Formula & Symmetry & Case & Theory & Remark & Result & measured \\
\hline
CaSi & - & slab model of the (001) surface, about 8 Å thick, with Sr for the outermost Ca & GGA-PBEsol & - & workfunction 2.81 eV & - \\
rhombohedral Cs₂HF(112̄0) surface & R3̄m & 6.6 Å film & HSE06@PBE & - & electron affinity (EA) 0.73 eV & - \\
Sb2Te3 & R-3m & sheet, 3 layers & PBEsol+D3(BJ) & - & electron affinity (EA) 4.39 eV & - \\
stishovite (SiO₂) & P4₂/mnm & (100) facet, 8.4 Å film & r2SCAN+rVV10 & - & calculated minimum direct band gap 5.462 eV & bulk SiO2 (P42/mnm): optical gap = 8.75 eV (single crystal, 290 K, optical absorption threshold) \\
monoclinic ZnSnO₃(001) surface & C2/m & 5.9 Å film & GGA-PBE & - & electron affinity (EA) 5.93 eV & - \\
monoclinic WMoS₄ & Cm & 2D sheet, 1 layer & HSE06@PBE & - & ionization potential 5.98 eV & - \\
orthorhombic HfTi₃O₈ & Amm2 & - & PBE+U & - & hole effective mass m_h* harmonically averaged over directions 1.544 mₑ & - \\
W2MoGe2Si4 & Imm2 & - & r²SCAN & - & DOS within ~0.4 eV of E_F 0.128 states/eV per atom & - \\
tetragonal Sc₂AlN₃ & I4/mmm & neutral vacant nitrogen site (next to 4 Al and 2 Sc), 30-atom cell, from the pure elements & PET-OMat-S (machine-learned potential) & - & formation energy 2.97 eV & - \\
monoclinic Ca₂Mg₄AsN₃ & Cm & - & PET-MAD-S 1.6 (machine-learned potential) & - & Hill shear modulus 51.05 GPa; Hill Young's modulus E_H 126.9 GPa; highest zone-center phonon frequency of the computed cell 518.0 cm-1; excess enthalpy over a mechanical mixture of P3̄m1 CaMg₂N₂ and P3̄m1 CaMg₂As₂ 143.1 meV/atom; ν_VRH 0.243; polycrystalline P-wave velocity 6.921 km s⁻¹ & - \\
CuAl₂S₄ & - & tin atom occupying an aluminum lattice site (4-fold site) in a sheet, 1 in 8 & revPBE & doubtful & workfunction 6.54 eV & - \\
orthorhombic SiC(100) surface & Ama2 & 4.3 Å film & GGA-PBEsol & - & DOS within ~0.2 eV of E_F 0.246 states/eV per atom & - \\
ScTlS2 & P63/mmc & - & r²SCAN & - & a-axis length 3.785 Å; c lattice constant 14.96 Å & a = 3.761, c = 14.942 Å (powder) \\
orthorhombic FeNiB(010) surface & Ima2 & 5.0 Å film & DFT-LDA & doubtful: it includes the strain energy of another functional's geometry & surface formation energy 3.80 J/m² & - \\
orthorhombic InGaP₂(110) surface & Pmn2₁ & 10.7 Å film & PBE+D3(BJ) & - & electron affinity (EA) 3.45 eV & - \\
tetragonal Rb₂PdAgF₆(100) surface & I4/mmm & 12.2 Å film & GGA-PBEsol & - & mean nearest-neighbor separation 2.198 Å; vertical distance between the film's topmost and bottommost nuclei 11.72 Å; smallest interatomic separation 1.941 Å & - \\
monoclinic MgCdZn₄O₆ & Cm & neutral vacant zinc site (site 3 of 4), 36-atom cell, from the pure elements & MACE-MPA-0 (machine-learned potential) & - & formation energy 4.23 eV & - \\
monoclinic HfPtS₄ & P2/m & 2D sheet, 1 layer & PBE+D3(BJ) & - & enthalpy of formation -0.89 eV per atom & - \\
bcc In & - & silver on a lattice site, 1 in 32 & r²SCAN & doubtful & DOS within ~0.4 eV of E_F 0.448 states/eV per atom & - \\
monoclinic Mg₄ZnO₅(100) surface & C2/m & 8.6 Å film & GGA-PBEsol & - & electron affinity (EA) 4.30 eV & - \\
tetragonal Mg₃CdO₄ & P4/mmm & iron atom occupying a magnesium lattice site (site 2 of 2), under -2% of biaxial strain in the (001) plane, 1 in 12 & GGA-PBEsol & - & calculated max. energy gap near E_F 0.892 eV; calculated occupied-unoccupied gap 0.000 eV & - \\
tetragonal Zr₃TiN₄ & P4/mmm & neutral vacant zirconium site (site 1 of 2), under +0.75% of biaxial strain in the (001) plane, 32-atom cell, from the pure elements & GGA-PBE & - & formation energy 3.00 eV & - \\
Mg2PdAg & Cmmm & Cd substituting for Ag, under +1.2% of biaxial strain in the (110) plane, 1 in 8 & GGA-PBE & - & a-axis length 4.556 Å; lattice parameter b 4.627 Å; c lattice constant 6.722 Å; average nearest-neighbor distance at the 14-coordinate dopant site 3.096 Å; volumetric strain based on volume per atom 0.388 % & - \\
orthorhombic Ni₃Sn(100) surface & Pmmn & 10.5 Å film & DFT-LDA & doubtful & DOS within ~0.2 eV of E_F 0.902 states/eV per atom & - \\
monoclinic TiTaSi₄(100) surface & C2/m & 13.6 Å film & r²SCAN & - & surface formation energy 1.60 J/m² & - \\
tetragonal LiBSiO₄ & I4̄ & zinc atom occupying a boron lattice site, 1 in 5 & PBE0 & - & calculated max. energy gap near E_F 6.856 eV; calculated occupied-unoccupied gap 0.000 eV; total spin magnetic moment of the cell 1 μB; maximum site-projected spin moment 0.171 μB & - \\
trigonal PtCuAl₃ & P3m1 & - & PET-OMAD-S (machine-learned potential) & - & Hill shear modulus 62.28 GPa; Hill Young's modulus E_H 159.3 GPa; elastic constant C11 195.5 GPa; elastic constant C12 85.10 GPa; elastic constant C13 63.37 GPa; elastic constant C33 271.1 GPa & - \\
cubic Li₂CdPb & Fm3̄m & indium atom occupying a cadmium lattice site, 1 in 8 & r²SCAN & - & a-axis length 6.803 Å; average nearest-neighbor distance at the 8-coordinate dopant site 2.982 Å; volumetric strain based on volume per atom 0.369 % & - \\
rhombohedral Li₄La₂TlIn & R3̄m & - & GGA-PBE & - & DOS within ~0.4 eV of E_F 0.378 states/eV per atom & - \\
hexagonal LiIO₃ & P6₃ & neutral vacant lithium site, 30-atom cell, from the pure elements & SCAN & doubtful: it includes the strain energy of another functional's geometry & formation energy 5.57 eV & - \\
rhombohedral LaYO₃(101̄0) surface & R32 & 6.9 Å film & r²SCAN & - & mean nearest-neighbor separation 2.201 Å; vertical distance between the film's topmost and bottommost nuclei 6.030 Å; smallest interatomic separation 2.089 Å & - \\
rhombohedral ZnGaPS & R3m & neutral vacant gallium site, 28-atom cell & PBEsol+D3(BJ) & doubtful: the moment doesn't fit the electron count, so bands are partly filled on this k-mesh & total spin magnetic moment of the cell 1.36 μB; maximum site-projected spin moment 0.133 μB & - \\